Computed values

calcium aluminum silicide (Ca2AlSi) (space group Amm2, No. 38), at the lattice parameters of Ca2GaSi; SCAN; density of states within about 0.2 eV of the Fermi level: 0.293 states/eV per atom; mean Fermi velocity: 4.450 10⁵ m/s
Y2ScAlS6 (space group R3); PBEsol; elastic Debye temperature: 348.9 K
zirconium titanium platinum silicide (ZrTiPt2Si2) (space group P-4m2, No. 115), (100) plane strained biaxially by -1.6%; r²SCAN (remark: doubtful); static dielectric constant: 20.3
D022 VNi3 (space group I4/mmm, No. 139); optPBE-vdW; volume: 11.3 Å³/atom; vs lab value: volume 11.31 Å³/atom (diffraction)
cadmium mercury zinc selenide (CdHgZnSe3) (space group Cc, No. 9); MACE-MPA-0 (machine-learned potential); transverse speed of sound in a polycrystal: 1.607 km/s; elastic Debye temperature: 176.7 K
InAl2P2Sb (space group Imm2, No. 44); PBEsol (remark: without LO-TO splitting); highest zone-center phonon frequency: 424 cm-1
Hf3Se (space group Cmcm); SevenNet-0 (machine-learned potential) (remark: doubtful: it relaxed to a cell whose proportions differ from the given one's by over 8%); formation energy: -0.66 eV/atom
Ga4AlPAs4 (space group R3m, No. 160); HSE06; formation energy: -0.50 eV/atom